First-principles data

Crystal	Space group	System	Method	Remark	Result	expt.
hexagonal dipalladium silicide	-	at 5 GPa	rev-vdW-DF2	-	average volume per atom 14.0 Å^3/atom	Pd2Si (P-62m) at ambient pressure: volume = 13.94 Å³/atom (diffraction)
monoclinic ZrO2	P21/c	-	HSE06@PBE	-	calculated minimum direct band gap 5.635 eV	smallest direct gap = 5.3 eV (monoclinic, electron energy loss spectroscopy)
Ga₂SbAs	No. 115	-3% biaxial strain in the (100) plane	DFT (LDA)	-	unit cell dimension c 16.93 angstrom; D_calc 5.833 g/cm^3; mean nearest-neighbour distance 2.477 angstrom; minimum distance from As to its nearest neighbors 2.422 angstrom; first-shell As bond distance (max.) 2.462 angstrom; strain along the (100) plane normal 2.162 %	-
Cd₄ZnS₃Se₂	No. 160	+2.4% biaxial strain in the (0001) plane	Stillinger-Weber (force field)	-	total energy per atom referenced to zero strain 11.75 meV per atom; average in-plane normal stress (+ tensile, − compressive) 3.067 GPa	-
TaWS₄	No. 187	on the lattice of TaWSe4	rev-vdW-DF2	-	D(E) averaged from about 0.2 eV below to about 0.2 eV above E_F 0.425 states/eV per atom	-
CeAg2P2	P4/nmm	-	DFT-PBEsol	-	D_calc 7.312 g/cm^3; mean nearest-neighbour distance 2.581 angstrom; a 4.434 angstrom; unit cell dimension c 9.650 angstrom; average first-shell bond length around the Ag site 2.518 angstrom	-
Mg₃GaAs	No. 221	-	DFT-PBEsol	without LO-TO splitting	highest-frequency Γ mode without LO–TO splitting 415 1/cm	-
Hg2BrI	I4mm	+3% biaxial strain in the (110) plane, other dimensions held	DFT-r2SCAN	-	effective mass of electrons 0.38 m₀	-
OsSe₂ (osmium diselenide)	No. 205	-	PET-MAD-S 1.6 (machine-learned potential)	-	average volume per atom 17.9 Å^3/atom	volume = 17.52 Å³/atom (diffraction)
RuAu₄	No. 166	-0.75% biaxial strain in the (0001) plane	DFT-r2SCAN	-	net magnetization 0.31 Bohr magnetons per atom	-
As2Se3	C2/m	-	PBE+rVV10L	-	effective mass of electrons 0.21 m₀	As2Se3 (phase not stated): electron mass = 0.36 m_e
In3Ge2	C2/m	-	DFT-PBE	-	Ge-site bond length averaged over the 12 nearest neighbours 3.241 angstrom	-
AlPO₄ (aluminum orthophosphate)	No. 4	-3% biaxial strain in the (010) plane	DFT-PBE	-	average volume per atom 15.3 Å^3/atom	unstrained AlPO4 (P3121): volume = 12.86 Å³/atom (diffraction)
NiSi₂ (nickel disilicide)	No. 225	+2% biaxial strain in the (111) plane	GFN1-xTB (tight binding)	-	average volume per atom 15.2 Å^3/atom	unstrained NiSi2 (Fm-3m): volume = 13.17 Å³/atom (diffraction)
alpha-iron disilicide	-	-	DFT-PBEsol	-	D(E) averaged from about 0.2 eV below to about 0.2 eV above E_F 0.359 states/eV per atom; mean Fermi velocity ⟨v_F⟩ 2.350 10⁵ m/s	-
SnGeO₄	No. 14	-1% biaxial strain in the (001) plane	DFT-PBEsol	-	average volume per atom 10.6 Å^3/atom	-
In₄Se₃S	No. 156	-	PBE+D3(BJ)	doubtful	D_calc 5.316 g/cm^3; unit cell dimension c 16.56 angstrom	-
Cu₂InAlO₄	No. 164	-	MACE-MPA-0 (machine-learned potential)	-	G_Hill 42.75 GPa; modulus of elasticity (Hill average) 115.6 GPa; c11 172.8 GPa; c12 81.47 GPa; c13 87.86 GPa; c33 378.2 GPa	-
ZrNiAl	No. 189	+2% biaxial strain in the (11-20) plane, other dimensions held	PET-MAD-S 1.6 (machine-learned potential)	-	total energy per atom referenced to zero strain 11.44 meV per atom; average in-plane normal stress (+ tensile, − compressive) 5.581 GPa	-
Hg₂Mn₃O₈	No. 12	-	WC	-	E_f -1.57 eV per atom	-
CuSbSe₂ (copper antimony diselenide)	No. 160	at 2 GPa	RPBE	-	D(E) averaged from about 0.2 eV below to about 0.2 eV above E_F 0.456 states/eV per atom; mean Fermi velocity ⟨v_F⟩ 3.990 10⁵ m/s	-
bcc elemental iron	No. 229	-	DFT-r2SCAN	-	D(E) averaged from about 0.2 eV below to about 0.2 eV above E_F 0.722 states/eV per atom; mean Fermi velocity ⟨v_F⟩ 4.464 10⁵ m/s; spin polarization ratio near the Fermi energy -66.74 %; largest local magnetic moment (spin contribution) 2.681 μ_B	ordered moment = 2.2 μB (for Fe, polarized neutron diffraction)
CoCu₂	No. 139	-	rSCAN	-	D(E) averaged from about 0.2 eV below to about 0.2 eV above E_F 0.678 states/eV per atom; mean Fermi velocity ⟨v_F⟩ 4.036 10⁵ m/s; spin polarization ratio near the Fermi energy -59.56 %; largest local magnetic moment (spin contribution) 1.904 μ_B	-
PbSi₅C₆	No. 156	-	DFT-PBEsol	doubtful: the gap is so narrow that the bands may be crossed or inverted	calculated energy band gap 0.03 eV	-